Simulation summary

Calculations on the point defect Ag_Ca in cubic calcium metasilicate perovskite [#221] (1 in 8) with r2SCAN yield a calculated largest gap near E_F of 4.745 eV and a calculated HOMO-LUMO gap of 0.000 eV.

With r2SCAN+D3(BJ), we obtain for AgZn2InS4 [#121] a calculated largest gap near E_F of 1.564 eV and a calculated HOMO-LUMO gap of 1.564 eV. In experiments on Ag0.5In0.5ZnS2 (alloy), the optical gap is 1.95 eV (solid solution of ZnS and AgInS2).

Calculations on rh-indium oxide with HSE06 yield a calculated largest gap near E_F of 2.700 eV and a calculated HOMO-LUMO gap of 2.700 eV. As measured, In2O3 (R-3c) has a band gap of 3.0 eV (corundum type, approximate).

With DD-PBE0, we obtain for the neutral point defect V_Te in RbTe [#55] (32-atom cell) a calculated largest gap near E_F of 1.985 eV and a calculated HOMO-LUMO gap of 1.985 eV.

With DD-r2SCANH, we obtain for CaY2Se4 [#74] a calculated largest gap near E_F of 2.461 eV and a calculated HOMO-LUMO gap of 2.461 eV.

Calculations on the neutral point defect V_Al (site 2 of 4) in GaAl4P2As3 [#44] (30-atom cell) with HSE06 (remark: doubtful: the moment doesn't fit the electron count, so bands are partly filled on this k-mesh) yield a calculated largest gap near E_F of 1.057 eV, a calculated HOMO-LUMO gap of 0.000 eV, a M_tot per cell of 2 μ_B and a highest spin moment of any atom of 0.305 μ_B.

Calculations on epsilon-indium monoselenide [#187] with r2SCAN+rVV10 yield a calculated largest gap near E_F of 0.806 eV and a calculated HOMO-LUMO gap of 0.806 eV. Experiment gives InSe (P-6m2) a band gap of 1.31 eV (4 K, near-band-edge photoluminescence peak).

Calculations on the point defect Au_Al (6-fold site) in θ-alumina [#12] (1 in 12) with LAK yield a calculated largest gap near E_F of 2.614 eV and a calculated HOMO-LUMO gap of 1.935 eV. As measured, undoped Al2O3 (θ, C2/m) has a band gap of 7.4 eV.

With HSE06, we obtain for In6GaP4As3 [#8] a calculated largest gap near E_F of 0.807 eV and a calculated HOMO-LUMO gap of 0.807 eV.

With HSE06, we obtain for the point defect Se_Te (next to 2 Cd and 2 Hg) in Cd3HgTe4 [#115] (12.5% Se) (remark: doubtful: differences from other cells or methods may come from unequal k-meshes, smearings or other settings) a calculated largest gap near E_F of 1.018 eV and a calculated HOMO-LUMO gap of 1.018 eV. In the lab, Cd0.75Hg0.25Te (alloy, F-43m) shows an optical gap of 1.03 eV (film, electrodeposited, annealed at 300 C, optical absorption).

Calculations on the neutral point defect V_Zn in ZnIn2GeO6 [#12] (40-atom cell) with HSE06 (remark: doubtful: the run may have ended in a false, metastable or unconverged electronic or spin state) yield a calculated largest gap near E_F of 2.496 eV and a calculated HOMO-LUMO gap of 0.000 eV.

Calculations on the point defect Bi_Cd in stannite copper cadmium germanium selenide (1 in 5) with TASK yield a calculated largest gap near E_F of 0.421 eV and a calculated HOMO-LUMO gap of 0.110 eV. In experiments on undoped Cu2CdGeSe4 (I-42m), the band gap is 1.29 eV (300 K).

With HSE06, we obtain for the point defect Br_Te (next to 4 Cd) in MgCd5S4Te2 [#156] (1 in 8) a calculated largest gap near E_F of 1.317 eV and a calculated HOMO-LUMO gap of 0.000 eV.

With HSEsol, we obtain for the point defect Br_Cl in Cs2NaTbCl6 [#225] (1 in 18) (remark: doubtful) a calculated largest gap near E_F of 5.922 eV. When Cs2NaTbCl6 (Fm-3m) is measured, the optical gap is 5.08 eV (nanostructure, UV-vis absorption).

With r2SCAN, we obtain for the neutral point defect He_i in aluminum antimonide [#136] (32-atom cell) a calculated largest gap near E_F of 1.063 eV and a calculated HOMO-LUMO gap of 1.063 eV. As measured, undoped AlSb (F-43m) has a band gap of 1.62 eV (300 K).

Calculations on the neutral point defect V_Al (site 1 of 5) in Al5P4As [#8] (50-atom cell) with DD-r2SCANH (remark: doubtful: the run may have ended in a false, metastable or unconverged electronic or spin state) yield a calculated largest gap near E_F of 1.030 eV, a M_tot per cell of 1 μ_B and a highest spin moment of any atom of 0.293 μ_B.

With HSE06, we obtain for the point defect As_P in MgCrP2O7 [#5] (12.5% As) a calculated largest gap near E_F of 3.974 eV, a calculated HOMO-LUMO gap of 3.974 eV, a M_tot per cell of 16 μ_B and a highest spin moment of any atom of 3.404 μ_B.

Calculations on the point defect Ca_Sn in tin disulfide [#141] (1 in 8) with HSE06 yield a calculated largest gap near E_F of 1.600 eV and a calculated HOMO-LUMO gap of 0.000 eV. In the lab, undoped SnS2 (CdI2 type, berndtite, P-3m1) shows a band gap of 2.2 eV.

Calculations on the neutral point defect H_i in Cd3ZnS4 [#9] (32-atom cell) with HSE06 yield a calculated largest gap near E_F of 2.160 eV and a calculated HOMO-LUMO gap of 0.000 eV.

Calculations on the point defect N_O (site 3 of 3) in Cs3ReO5 [#63] (1 in 20) with MN15 yield a calculated largest gap near E_F of 5.057 eV, a calculated HOMO-LUMO gap of 5.057 eV, a M_tot per cell of 1 μ_B and a highest spin moment of any atom of 0.629 μ_B.

With HSE06, we obtain for the point defect Hg_Ag in chalcopyrite silver gallium selenide (10% Hg) a calculated largest gap near E_F of 1.092 eV and a calculated HOMO-LUMO gap of 0.000 eV. When undoped AgGaSe2 (chalcopyrite, I-42d) is measured, the band gap is 1.85 eV.

With HISS, we obtain for Ge substituting for Mg in Mg3N2 [Ia-3] (1 in 24) (remark: doubtful) a calculated largest gap near E_F of 1.645 eV. Experiment gives undoped Mg3N2 (Ia-3) a band gap of 2.8 eV.

Calculations on germanium diselenide [#12] with GW (G0W0 from r2SCAN) yield a calculated largest gap near E_F of 2.314 eV and a calculated HOMO-LUMO gap of 2.314 eV. When GeSe2 (amorphous) is measured, the optical gap is 2.18 eV (298 K, Tauc gap).

Calculations on the neutral point defect V_S (site 3 of 3) in Hg2Zn2S3Se [#6] (32-atom cell) with vdW-DF3-opt2 yield a calculated largest gap near E_F of 1.081 eV and a calculated HOMO-LUMO gap of 1.081 eV.